formula  symmetry  case  method  remark  result  measured
BaSrPd2Zn2  P-3m1  -  r2SCAN  -  DOS near E<sub>F</sub> (about ±0.4 eV) 0.403 states/eV per atom  -
ordered Mg<sub>0.25</sub>Hg<sub>0.25</sub>Zn<sub>0.5</sub>S  #121  indium on the mercury site (In<sub>Hg</sub>), 1 out of 4  r2SCAN  -  calculated largest gap near E<sub>F</sub> 1.947 eV; calculated ε(lowest unoccupied) − ε(highest occupied) 0.000 eV  -
Hf5Mo5Ge6  P321  Al substituting for Ge (next to 2 Ge, 5 Hf and 4 Mo), 1 in 12  r2SCAN  doubtful: the average over energy may be far from the value at the Fermi level itself, and can even change the other way  DOS near E<sub>F</sub> (about ±0.4 eV) 0.601 states/eV per atom  -
Mo1 Nb1 S6 W1  #156  neutral niobium-on-molybdenum antisite (Nb<sub>Mo</sub>), 36-atom host supercell, chemical potentials taken from the elemental phases  r²SCAN+SOC  doubtful: it includes the strain energy of another functional's geometry  formation energy -0.69 eV  -
Cu2 Hg1 S3 Se1 Sn1  #8  -  BEEF-vdW  doubtful: it includes the strain energy of another functional's geometry  alloy formation enthalpy from the I-42m parent compounds Cu<sub>2</sub>HgSnSe<sub>4</sub> and Cu<sub>2</sub>HgSnS<sub>4</sub> 2.594 meV per atom  -
Sr4YTe5  I4/m  (110) surface, 14.5 Å film  r2SCAN  -  γ<sub>surf</sub> 0.52 J/m^2  -
(100) In1 Sc1 Zr1 surface  #107  d<sub>slab</sub> = 4.9 Å  HSE06  -  calculated E<sub>g</sub> 0.00 eV  -
ordered CuIn<sub>0.5</sub>Al<sub>0.5</sub>Te<sub>2</sub>  #82  germanium on the indium site (Ge<sub>In</sub>), 1 out of 5  r2SCAN  -  a 6.130 angstrom; c-axis lattice parameter 12.24 angstrom; average bond length at the dopant site (4 nearest neighbors) 2.773 angstrom; relative change in volume per atom -0.236 %  -
Al2 Ca1 Se2 Te2  #66  -  mBEEF  -  volume 29.7 Å3/atom  -
S1 Se5 Sn2 Ta1  #8  neutral fluorine interstitial defect (F<sub>i</sub>), 27-atom simulation cell  r²SCAN+rVV10  -  DOS near E<sub>F</sub> (about ±0.4 eV) 0.236 states/eV per atom  -
(010) Ir1 Ti4 Zr1 surface  #12  d<sub>slab</sub> = 9.0 Å  r²SCAN+SOC  -  workfunction 4.16 eV  -
Ag3 P1 Se4  #31  silicon on the selenium site (Si<sub>Se</sub>) (site 1 of 3), 12.5% Si doping  optB86b-vdW  doubtful  cell spin magnetic moment 0.250 μ_B; largest on-site spin moment 0.045 μ_B  -
chalcopyrite zinc silicon phosphide  #122  -  HSE06  -  a 5.406 angstrom; c-axis lattice parameter 10.46 angstrom  a = 5.4, c = 10.44 Å
Cu3 Gd3 Sb4  #220  neutral vacant gadolinium site (Va<sub>Gd</sub>), 40-atom simulation cell  HSE06  doubtful  calculated largest gap near E<sub>F</sub> 0.505 eV  -
In3Al2P3Sb2  Cm  neutral P vacancy (next to 1 Al and 3 In), 30-atom cell  PBEsol  doubtful  cell spin magnetic moment 0.319 μ_B; largest on-site spin moment 0.026 μ_B  -
Cr1 Fr1 K2 O4  #121  -  PBEsol  -  formation energy -1.85 eV atom⁻¹  -